Simulation summary

PBEsol gives Sr2Ni2Pd4Sn (C2, monoclinic) a bulk modulus of 101 GPa.
PBEsol gives the point defect Se_Ga in hexagonal YGaO3 (P63cm, hexagonal) (1 in 6) (remark: doubtful: differences from other cells or methods may come from unequal k-meshes, smearings or other settings) a largest spin moment on one atom of 0.225 μB.
PBEsol gives In substituting for Pb in CsKCdPb (Ama2) (1 in 8) a net spin moment of the cell of 1 μB and a largest spin moment on one atom of 0.121 μB.
HSE06 predicts that Cd3Hg2Zn2S7 (Cm) has a theoretical widest gap near the Fermi level of 1.269 eV and a theoretical gap between filled and empty levels of 1.269 eV.
HSE03 predicts that the point defect Fe_V (next to 3 Ge and 7 Si) in V2Mo2Ge3Si5 (Amm2, orthorhombic) (1 in 6) has a density of states within about 0.4 eV of the Fermi level of 0.260 states/eV per atom.
BEEF-vdW gives the point defect Zr_Hf (11-fold site) in Hf6CoP2 (P31m, trigonal) (1 in 36) a density of states within about 0.4 eV of the Fermi level of 0.723 states/eV per atom.
HSE06 gives the point defect Sr_Na in NaLi2CrO4 (I-42m, tetragonal) (1 in 4) (remark: doubtful: it includes the strain energy of another functional's geometry) a substitution energy of -1.92 eV.
r2SCAN gives a neutral B interstitial in BaRh2B2 (I4/mmm) (25-atom cell, from the pure elements) a formation energy of 1.08 eV.
LDA predicts that the point defect Ga_Zr in AlB2-type ZrB2 (1 in 8) has a substitution energy of 5.40 eV.
v2-sregTM predicts that the point defect Ti_Ni in B2 NiAl (Pm-3m, cubic) (1 in 16) has a density of states within about 0.4 eV of the Fermi level of 0.536 states/eV per atom, a spin polarisation near the Fermi level of -2.62 %, a net spin moment of the cell of 1.677 μB and a largest spin moment on one atom of 0.762 μB.
PBEsol predicts that HfZr3Mo4Si4 (Pm, monoclinic) has a volume of 16.4 Å³ per atom.
r2SCAN+rVV10 gives the point defect Hg_Na (6-fold site) in Na5LaW4O16 (I41/a, tetragonal) (1 in 10) a net spin moment of the cell of 1 μB and a largest spin moment on one atom of 0.425 μB.
Experiment gives CdO (Fm-3m) a volume of 12.94 Å³/atom (diffraction). PBEsol predicts that wurtzite CdO (P63mc) has a volume of 16.1 Å³ per atom.
SOGGA11 gives W substituting for As (6-fold site) in α-As2Te3 (C2/m) (1 in 12) (remark: doubtful: the moment doesn't fit the electron count, so bands are partly filled on this k-mesh) a net spin moment of the cell of 1.219 μB and a largest spin moment on one atom of 0.597 μB.
MS-PBEl gives the point defect Sc_Zr in Hf2ZrNbN4 (R-3m, rhombohedral) (1 in 4) (remark: doubtful) a density of states within about 0.4 eV of the Fermi level of 0.342 states/eV per atom.
HSE06 gives Hf4Cu4Ge2Si2Bi3Sb (Fmm2, orthorhombic) a density of states within about 0.4 eV of the Fermi level of 0.204 states/eV per atom.
PBEsol gives Pt8Ge (I4/mmm, tetragonal) a bulk modulus of 267 GPa.
r2SCAN+D4 gives the neutral point defect V_Se (site 5 of 5) in Hg3Zn5S3Se5 (P3m1, trigonal) (48-atom cell, from the pure elements) a formation energy of 3.83 eV.
PBEsol gives the point defect Co_V in ZrVN2 (I41/amd, tetragonal) (1 in 8) (remark: not the ground state; doubtful) a substitution energy of 2.19 eV.
LDA predicts that the neutral point defect H_i in RbBe2F5 (C2, monoclinic) (32-atom cell) has a net spin moment of the cell of 1 μB and a largest spin moment on one atom of 0.243 μB.
SOGGA gives the point defect Hf_Zr (14-fold site) in MgZr6N (P-1, triclinic) (1 in 18) a density of states within about 0.4 eV of the Fermi level of 0.978 states/eV per atom.
HSE06 gives the neutral point defect V_La (site 1 of 2) in BaLa5S8 (I-4, tetragonal) (28-atom cell, from the pure elements) (remark: doubtful: it includes the strain energy of another functional's geometry) a formation energy of 4.39 eV.
r2SCAN gives Na2LaSbTeS3 (Pm, monoclinic) (remark: doubtful) a mean electron effective mass of 0.32 electron masses.
SCAN+rVV10 predicts that Al substituting for Ag (site 2 of 2) in Ag3PSe4 (Pmn21) (1 in 12) (remark: doubtful: it includes the strain energy of another functional's geometry) has a substitution energy of -0.54 eV.
r2SCAN gives a (100) slab of TiBi2 (Fddd, orthorhombic) (8.6 Å film) a work function of 4.23 eV.
PBEsol predicts that a (11-20) slab of HNiOCl (P63mc, hexagonal) (5.0 Å film) has a net magnetic moment of 0.50 μB per atom.
HSE12s predicts that a (100) slab of Ag2GeS2Se (Cmc21, orthorhombic) (17.7 Å film) has an ionization potential of 6.19 eV.
HSE06+D3(BJ) predicts that a 2D sheet of AsP (P21/m, monoclinic) (2 layers) has an electron affinity of 4.08 eV.
N12 gives CdMg4O5 (I-4, tetragonal) an onset of strong absorption (10 per μm) of 3.543 eV, a reflectance at 589 nm of 10.10 %, a refractive index at 589 nm of 1.932, an extinction coefficient at 589 nm of 0.000, a refractive index at 193 nm of 2.116 and an extinction coefficient at 193 nm of 0.301.
HISS gives rock-salt NpS a net magnetic moment of 1.63 μB per atom.
r2SCAN+SOC predicts that the point defect Si_In in La4InGa2 (R-3m, rhombohedral) (1 in 4) has a substitution energy of -0.13 eV.
PBEsol gives LaY2ScIn4 (R-3m) an elastic constant C33 of 123.2 GPa, an elastic constant C44 of 19.24 GPa, a Poisson's ratio (Hill average) of 0.340, a longitudinal speed of sound in a polycrystal of 3.706 km/s, a transverse speed of sound in a polycrystal of 1.825 km/s and an elastic Debye temperature of 206.8 K.